DFT results

We ran PBE on ZrO2 (P4_2/nmc) (biaxial ε_∥ = -3.6%, (001) plane) and found that its volume is 10.8 Å³ per atom. Experiment gives unstrained ZrO2 (P42/nmc) a volume of 11.16 Å³/atom (diffraction). When Ga3AlN4 (P-43m) (under uniaxial strain of -1% in the [111] direction) is calculated with GFN1-xTB (tight binding), the volume is 12.7 Å³ per atom. When TiMoCo2Si2 (Pmc2_1) (external pressure of 8 GPa) is calculated with PBEsol, the volume is 12.0 Å³ per atom. We ran r2SCAN+rVV10 on ScBN2 (P-6m2) and found that its volume is 14.6 Å³ per atom. We ran PBE on HfMoN2 (P-6m2) and found that its volume is 11.0 Å³ per atom. When simple cubic Si (external pressure of 5 GPa) is calculated with GFN1-xTB (tight binding), the volume is 16.7 Å³ per atom. Measurements on Si (Fd-3m) at ambient pressure find a volume of 20.02 Å³/atom (300 K, diffraction). When Sn4Pb2Se3Te3 (P2/m) (external pressure of 4 GPa) is calculated with PET-MAD-S 1.6 (machine-learned potential), the volume is 28.6 Å³ per atom. When Ba2PbSn3O9 (P4/mmm) (at 5 GPa) is calculated with PBE, the volume is 13.9 Å³ per atom.